Simulation summary

Crystal  Space group  Theory  Remark  Result  expt.
IrSi  Pm-3m, cubic  SCAN  -  cell volume per atom 12.8 Å^3/atom  IrSi (Pnma): volume 13.99 Å³/atom (diffraction)
ScCu<sub>2</sub>GaO<sub>4</sub>  C2/m, monoclinic  MACE-MPA-0 (machine-learned potential)  -  Hill-averaged shear modulus G<sub>H</sub> 48.84 GPa; E<sub>VRH</sub> 130.9 GPa; Poisson's ratio from the Hill-averaged bulk and shear moduli 0.341; longitudinal sound speed in the polycrystalline material 6.258 km s⁻¹; v<sub>t</sub> (polycrystal) 3.077 km s⁻¹; Debye temperature from elastic wave velocities 445.6 K  -
Si<sub>3</sub>GeO<sub>8</sub>  Pmmm, orthorhombic  GGA-PBEsol  -  cell volume per atom 8.3 Å^3/atom  -
TiSSe  P6<sub>3</sub>mc, hexagonal  optB88-vdW  doubtful  DOS within ~0.2 eV of E<sub>F</sub> 0.211 states/eV per atom  -